{"formula": "Hf2MoCd", "sg": "#123", "xc": "MACE-MPA-0 (machine-learned potential)", "elastic stiffness constant C44 [GPa]": 66.34, "ν (Hill average)": 0.298, "longitudinal acoustic velocity (polycrystalline average) [km s⁻¹]": 4.035, "S-wave velocity of the polycrystalline material [km s⁻¹]": 2.164, "elastic-constant Debye temperature T_D [K]": 265.1}
{"formula": "Pt2PdMn3", "sg": "#156", "xc": "r²SCAN", "remark": "not the ground state", "elastic stiffness constant C13 [GPa]": 80.34, "elastic stiffness constant C33 [GPa]": 273.1, "elastic stiffness constant C44 [GPa]": 43.15, "largest atomic spin magnetic moment [μ_B]": 4.086, "ν (Hill average)": 0.343, "longitudinal acoustic velocity (polycrystalline average) [km s⁻¹]": 4.022}
{"formula": "pseudowollastonite-type SrSiO3", "xc": "r²SCAN", "remark": "doubtful", "hole eff. mass (directional harmonic avg.) [m_0]": 4.255}
{"formula": "HfSn3S8", "sg": "#156", "xc": "r2SCAN+D3(BJ)", "calculated direct band gap [eV]": 1.982}
{"formula": "Y2Mn3CoPb4", "sg": "#115", "xc": "r²SCAN", "remark": "not the ground state", "crystallographic density D_x [g/cc]": 8.754, "nearest-neighbor distance averaged over all atoms [Å]": 2.856, "average of the 5 shortest interatomic distances from the Pb site [Å]": 2.769}
{"formula": "MgScPt4Ga2", "sg": "#38", "xc": "optB88-vdW", "remark": "doubtful: it includes the strain energy of another functional's geometry", "ΔE_f [eV/atom]": -0.86}
{"formula": "ordered MgMnS1.5Se0.5", "sg": "#160", "case": "on the lattice of Mg2Cd2S3Se", "xc": "TASK", "calculated band gap [eV]": 2.70}
{"formula": "Lu3Al7", "sg": "Cmmm", "xc": "r²SCAN", "volume [Å³/atom]": 19.3}
{"formula": "ordered Hg0.375Zn0.625S0.75Se0.25", "sg": "#156", "case": "+1.6% biaxial strain in the (0001) plane", "xc": "Stillinger-Weber (force field)", "strain-induced change in total energy [meV per atom]": 4.270, "mean biaxial stress (tension positive) [GPa]": 1.922}
{"formula": "Ni2Co3Pd2", "sg": "C2/m", "xc": "MACE-MPA-0 (machine-learned potential)", "Voigt–Reuss–Hill shear modulus [GPa]": 90.35, "Hill Young's modulus E_H [GPa]": 233.7, "ν (Hill average)": 0.293, "longitudinal acoustic velocity (polycrystalline average) [km s⁻¹]": 5.638, "S-wave velocity of the polycrystalline material [km s⁻¹]": 3.050, "elastic-constant Debye temperature T_D [K]": 438.0}
{"formula": "Rb2AgNiF6", "sg": "Fm-3m", "xc": "PBEsol", "ΔE_f [eV/atom]": -2.05}
{"formula": "Mg2SnSiN4", "sg": "I-42m", "case": "at 4.5 GPa", "xc": "r²SCAN", "calculated band gap [eV]": 2.01}
{"formula": "Si2CGe", "sg": "#26", "xc": "PBEsol", "volume [Å³/atom]": 14.9}
{"formula": "Mo4Ir2PtAg", "sg": "Pmm2", "case": "+1.5% biaxial strain in the (001) plane", "xc": "r²SCAN", "electronic DOS in a window of about ±0.2 eV centered on the Fermi energy [states/eV per atom]": 0.558, "strain-induced change in total energy [meV per atom]": 11.60, "mean biaxial stress (tension positive) [GPa]": 8.151}
{"formula": "Al4ZrGeS10", "sg": "Amm2", "xc": "r²SCAN", "volume [Å³/atom]": 20.7}
{"formula": "Sn2ZrS4Se2", "sg": "#12", "xc": "r2SCAN+D3(BJ)", "average of the 6 shortest interatomic distances from the Zr site [Å]": 2.655}
{"formula": "C6H10Br2HgN2S4", "sg": "P-1", "observed": "volume 14.02 Å³/atom (293 K, diffraction)", "xc": "HSE06+D3", "volume [Å³/atom]": 14.4}
{"formula": "Cs3TcO4", "sg": "#121", "xc": "PBEsol", "volume [Å³/atom]": 23.5}
{"formula": "TaCo4Al3", "sg": "I4/mmm", "xc": "SevenNet-l3i5 (machine-learned potential)", "Voigt–Reuss–Hill shear modulus [GPa]": 64.22, "Hill Young's modulus E_H [GPa]": 173.8, "elastic stiffness constant C11 [GPa]": 302.5, "elastic stiffness constant C12 [GPa]": 116.2, "elastic stiffness constant C13 [GPa]": 172.2, "elastic stiffness constant C33 [GPa]": 250.2}
{"formula": "ordered AlAs0.8P0.2", "sg": "#82", "xc": "PET-OMAD-S (machine-learned potential)", "Voigt–Reuss–Hill shear modulus [GPa]": 37.35, "Hill Young's modulus E_H [GPa]": 95.18, "elastic stiffness constant C11 [GPa]": 112.3, "elastic stiffness constant C12 [GPa]": 44.74, "elastic stiffness constant C13 [GPa]": 53.67, "elastic stiffness constant C33 [GPa]": 103.3}
{"formula": "ordered Mo0.5W0.5Si2", "sg": "#129", "case": "+2% biaxial strain in the (001) plane, other dimensions held", "xc": "SevenNet-l3i5 (machine-learned potential)", "strain-induced change in total energy [meV per atom]": 16.32, "mean biaxial stress (tension positive) [GPa]": 9.149}
{"formula": "Ni5In", "sg": "Cmmm", "case": "no spin", "xc": "r²SCAN", "volume [Å³/atom]": 11.9}
{"formula": "ordered Sc0.6In0.2Al0.2N", "sg": "#160", "case": "-0.75% biaxial strain in the (10-10) plane", "xc": "PBEsol", "volume [Å³/atom]": 10.8}
{"formula": "CrCu2ZnN", "sg": "#123", "case": "-4.5% biaxial strain in the (001) plane, other dimensions held", "xc": "PBEsol+DMFT", "largest long-lived d-shell local moment in the paramagnetic state [μ_B]": 1.967, "maximum instantaneous local moment of a d shell [μ_B]": 2.671, "quasiparticle mass renormalisation": 3.909}
{"formula": "ordered Sr0.5Ca0.5Cu2O3", "sg": "#11", "xc": "r2SCAN+rVV10", "volume [Å³/atom]": 12.7}
{"formula": "MgIn2SnO6", "sg": "#187", "xc": "HSE06", "calculated direct band gap [eV]": 1.658}
{"formula": "rhombohedral AgBiSe2", "sg": "#166", "case": "at 6 GPa", "xc": "MN12-L", "onset energy of strong light absorption (abs. coeff. 10/μm) [eV]": 1.619, "R(589 nm) [%]": 57.31, "index of refraction n for 589 nm light": 6.492, "absorption index k at 589 nm": 2.168, "index of refraction n for 193 nm light": 1.123, "absorption index k at 193 nm": 1.618}
{"formula": "Pb2CdSnSe4", "sg": "#166", "xc": "BEEF-vdW", "hole eff. mass (directional harmonic avg.) [m_0]": 0.290}
{"formula": "C2Cl16Si6", "sg": "P-1", "case": "at 3 GPa", "xc": "revPBE0", "calculated band gap [eV]": 6.61}
{"formula": "L12 TiPt3", "case": "+1% uniaxial strain along [001]", "xc": "optB88-vdW", "average Fermi velocity [10⁵ m/s]": 2.204, "strain-induced change in total energy [meV per atom]": 0.944, "uniaxial stress (+ tensile, − compressive) [GPa]": 2.086}
{"formula": "La4CoAg2", "sg": "#12", "case": "at 6 GPa", "xc": "HSE06", "electronic DOS in a window of about ±0.2 eV centered on the Fermi energy [states/eV per atom]": 0.683}
{"formula": "Ca2Rh", "sg": "#139", "xc": "OFR2", "remark": "doubtful", "average Fermi velocity [10⁵ m/s]": 5.951}